Calculated properties

CdHg3ZnSe5 (space group Imm2), neutral Hg vacancy (site 1 of 3), 30-atom cell, from the pure elements by r²SCAN => E_form 2.41 eV
Fe3Al2B2 (space group Cmmm), (100) surface, 4.3 Å film by HSE12 => electronic density of states near the Fermi level (within about 0.2 eV) 0.152 states/eV per atom, spin polarization near EF 11.50 %, largest local spin magnetic moment μ_spin 3.296 μ_B
In3Al2N2P3 (space group Imm2, orthorhombic) by PET-OMAD-S (machine-learned potential) => bulk modulus B0 95 GPa
CoAl6 (space group P-1, triclinic) by vdW-DF3-opt2 => electronic density of states near the Fermi level (within about 0.4 eV) 0.416 states/eV per atom
Li2PbGeSe4 (space group I-42m, tetragonal) by GGA-PBEsol => lattice constant a 6.847 Å, unit cell dimension c 7.900 Å
ordered Hf2.5Zr0.5Fe4In (space group C2/m, monoclinic) by HSE => calculated VBM–CBM gap 0.00 eV
Ru2IrO6 (space group P-3m1), (0001) surface, 8.2 Å film by SevenNet-l3i5 (machine-learned potential) => surface energy 1.17 J/m^2
Sn5SSe4 (space group C2/m), (100) surface, 12.1 Å film by HSE12 (remark: doubtful: the cells may differ in a second way, such as a distortion that only some of them made, so their differences needn't come from the stated change) => calculated VBM–CBM gap 1.31 eV
zeta′-Au5Sn, lutetium atom occupying a gold lattice site (next to 10 Au and 2 Sn), on 1 of 20 sublattice sites by r2SCAN+D3(BJ)-ATM (remark: doubtful: it includes the strain energy of another functional's geometry) => substitutional energy -2.31 eV
Ti6CoCu (space group I4/mmm), (100) surface, 6.3 Å film by LDA => electronic density of states near the Fermi level (within about 0.2 eV) 1.431 states/eV per atom
La5Ru2Zn (space group Fmmm, orthorhombic) by TASK => electronic density of states near the Fermi level (within about 0.4 eV) 0.838 states/eV per atom
CoPt3Ni3 (space group Imm2) by GGA-PBEsol => electronic density of states near the Fermi level (within about 0.4 eV) 1.319 states/eV per atom, spin polarization near EF -47.01 %, largest local spin magnetic moment μ_spin 1.921 μ_B
HfMnIr2Co2Al2 (space group P-4m2, tetragonal), neutral cobalt antisite on the hafnium site, 32 atoms per supercell, pure elements as reference by LDA (remark: doubtful: it includes the strain energy of another functional's geometry) => E_form 3.33 eV
ordered Sn0.25Si0.75 (space group Cm, monoclinic) by PET-OMat-S (machine-learned potential) => polycrystalline transverse sound velocity 3.221 km/s, elastic Debye temperature θD 359.4 K
ordered Mg0.2Cd0.8S0.6Se0.4 (space group P1, triclinic), neutral magnesium antisite on the cadmium site (next to 3 S and 1 Se), 30 atoms per supercell, pure elements as reference by PET-OMat-S (machine-learned potential) => E_form -1.42 eV
ordered In0.4Al0.6P0.8Sb0.2 (space group R3m, rhombohedral) by LAK => CBM effective mass 0.39 m_e
ordered Ga0.4Al0.6N (space group I-4m2, tetragonal) by LC-ωPBE => calculated largest eigenvalue gap in the neighborhood of the Fermi level 9.429 eV, calculated occupied-unoccupied gap 9.429 eV [observed: Ga0.4Al0.6N (alloy, P63mc): band gap = 5.0 eV (film, 10 K, band-edge photoluminescence peak)]
ordered W0.8Mo0.2S1.2Te0.8, chlorine atom occupying a sulfur lattice site (site 2 of 6) in a sheet, on 1 of 18 sublattice sites by HSE (remark: doubtful) => VBM depth below vacuum 3.91 eV
Fr2KCdF6 (space group I4/m, tetragonal), neutral fluorine vacancy (site 2 of 2), calculated in a cell of 30 atoms by r²SCAN (remark: doubtful: a label or description may not fit the structure that was computed) => average outward breathing displacement of the defect's nearest neighbours 0.117 Å, greatest distance moved by any host atom 0.314 Å
PdPtGe (space group P4/nmm), (100) surface, 3.8 Å film by r²SCAN => surface energy 1.30 J/m^2
ordered Mg0.5Hg0.5S (space group R-3m, rhombohedral), antimony atom occupying a sulfur lattice site, on 1 of 14 sublattice sites by WC (remark: doubtful: it includes the strain energy of another functional's geometry) => substitutional energy 2.92 eV
(100)-oriented AgSbS2 surface (space group Pnma, orthorhombic), 12.4 Å thick film by HISS => calculated minimum direct band gap 1.608 eV [observed: bulk AgSbS2 (miargyrite, monoclinic, Cc): band gap = 1.72 eV (powder, diffuse reflectance spectroscopy)]
Mg2V3O8 (space group C2/m), (100) surface, 14.6 Å film by r²SCAN => surface energy 1.22 J/m^2
(010)-oriented SrAg2InGa surface (space group Imm2, orthorhombic), 4.5 Å thick film by r²SCAN => average nearest-neighbor distance 2.779 Å, film thickness measured between the outermost atomic centers 2.813 Å, minimum interatomic distance 2.593 Å
(010)-oriented ordered Sn0.25Ge0.75 surface (space group Pmm2, orthorhombic), H-terminated 13.7 Å slab by LDA (remark: doubtful: it includes the strain energy of another functional's geometry) => excess energy per unit surface area vs. the bulk and free H2 molecules 0.207 J/m^2
Li2TlAsS4 (space group I-42m) by GGA-PBEsol => calculated VBM–CBM gap 1.22 eV
Hf3Mn2Pd (space group P4/mmm), (110) surface, 4.5 Å film by HSE => calculated VBM–CBM gap 0.00 eV
(11-20)-oriented V2SiN2S2 surface (space group P-6m2, hexagonal), 4.5 Å thick film by r²SCAN => average nearest-neighbor distance 1.965 Å, film thickness measured between the outermost atomic centers 4.870 Å, minimum interatomic distance 1.659 Å
ordered ZnSnP1.5As0.5 (space group C2, monoclinic) by GGA-PBEsol => bulk modulus B0 70 GPa
Mg2Cr3GaS8 (space group R-3m), neutral Mg-on-Cr antisite, 28-atom cell, from the pure elements by GGA-PBEsol (remark: not the ground state) => E_form -0.34 eV
Ba2HgPSb (space group P21/m) by LDA (remark: doubtful: it includes the strain energy of another functional's geometry) => E_f -0.87 eV/atom
Mg4Se3O (space group Pm-3m, cubic) by LAK => onset energy of strong light absorption (abs. coeff. 10/μm) 4.058 eV, R at 589 nm 16.72 %, refractive index at 589 nm 2.383, optical extinction coefficient at a wavelength of 589 nm 0.008, refractive index at 193 nm 3.324, optical extinction coefficient at a wavelength of 193 nm 1.424